DD-r²SCANH run on BiAs2S4 (P1), Ge substituting for Bi (site 1 of 2), 1 in 4 (remark: doubtful) finished: calculated largest energy gap near the Fermi level = 0.896 eV
DFT (LDA) run on Ba2LaNbO6 (C2/m) finished: calculated largest energy gap near the Fermi level = 3.079 eV, calculated energy gap between occupied and unoccupied states = 3.079 eV
GW (G0W0@r²SCAN) run on Cd4Hg2S5Te (C222, orthorhombic) finished: calculated largest energy gap near the Fermi level = 1.094 eV, calculated energy gap between occupied and unoccupied states = 1.094 eV
hybrid DFT (HSE06) run on Pb7Se4Te3 (Cm, monoclinic), I_Se center (site 2 of 4), sublattice concentration 1/12 finished: calculated largest energy gap near the Fermi level = 0.798 eV, calculated energy gap between occupied and unoccupied states = 0.000 eV
hybrid DFT (HSE06) run on scheelite-type LuVO4, Pb_V center, sublattice concentration 1/4 finished: calculated largest energy gap near the Fermi level = 3.363 eV, calculated energy gap between occupied and unoccupied states = 0.041 eV, net spin magnetization integrated over the cell = 0.998 Bohr magnetons, largest single-site spin moment (m_max) = 0.265 Bohr magnetons; vs experiment: undoped LuVO4 (I41/amd): band gap = 3.8 eV (single crystal)
DFT (r2SCAN) run on In2GaP3 (Pmn21, orthorhombic), P_In^{×} center (site 1 of 2), 24-atom simulation cell finished: calculated largest energy gap near the Fermi level = 0.289 eV, calculated energy gap between occupied and unoccupied states = 0.277 eV
hybrid DFT (HSE06) run on Pb3CdSn2S6 (P-1, triclinic) finished: calculated largest energy gap near the Fermi level = 0.674 eV, calculated energy gap between occupied and unoccupied states = 0.674 eV
CAM-B3LYP run on Cu2ZnSiSe4 (I-42m, tetragonal) finished: calculated largest energy gap near the Fermi level = 4.284 eV, calculated energy gap between occupied and unoccupied states = 4.284 eV; vs experiment: Cu2ZnSiSe4 (Pmn21): band gap = 2.35 eV (roughly, a direct gap, at room temperature, by electrolyte electroreflectance, on a single crystal)
BLYP run on NaBS2 (R-3c), Sb substituting for S (2-fold site), 1 in 24 finished: calculated largest energy gap near the Fermi level = 1.782 eV, calculated energy gap between occupied and unoccupied states = 0.472 eV
hybrid DFT (HSE06) run on KNa2AsS4 (I-42m, tetragonal), As_Na^{×} center, 32-atom simulation cell (remark: doubtful) finished: calculated largest energy gap near the Fermi level = 1.489 eV
MS2 run on GaAl5P4As2 (Cm, monoclinic) finished: calculated largest energy gap near the Fermi level = 1.941 eV, calculated energy gap between occupied and unoccupied states = 1.941 eV
hybrid DFT (HSE06) run on ordered KTe0.5S1.5 (P21/c, monoclinic), Sb_Te center, sublattice concentration 1/4 finished: calculated largest energy gap near the Fermi level = 1.673 eV, calculated energy gap between occupied and unoccupied states = 1.135 eV, net spin magnetization integrated over the cell = 1 Bohr magnetons, largest single-site spin moment (m_max) = 0.266 Bohr magnetons
DFT (r2SCAN) run on ordered In0.2Ga0.8P0.6As0.4 (I-4m2, tetragonal), V_P^{×} center (site 2 of 2), 30-atom simulation cell finished: calculated largest energy gap near the Fermi level = 0.909 eV, calculated energy gap between occupied and unoccupied states = 0.000 eV
DFT (r2SCAN) run on ordered Mg0.5Cd0.5Te (Pmc21, orthorhombic), Ag_Mg center, sublattice concentration 1/8 finished: calculated largest energy gap near the Fermi level = 1.856 eV, calculated energy gap between occupied and unoccupied states = 0.000 eV
hybrid DFT (HSE06) run on Ga6PAs4Sb (Cm, monoclinic), As_Ga^{×} center (site 6 of 6), 36-atom simulation cell finished: calculated largest energy gap near the Fermi level = 0.820 eV, calculated energy gap between occupied and unoccupied states = 0.820 eV
SOGGA11 run on CuIrGeS4 (Imma, orthorhombic), Ir_Ge^{×} center, 28-atom simulation cell finished: calculated largest energy gap near the Fermi level = 0.749 eV, calculated energy gap between occupied and unoccupied states = 0.000 eV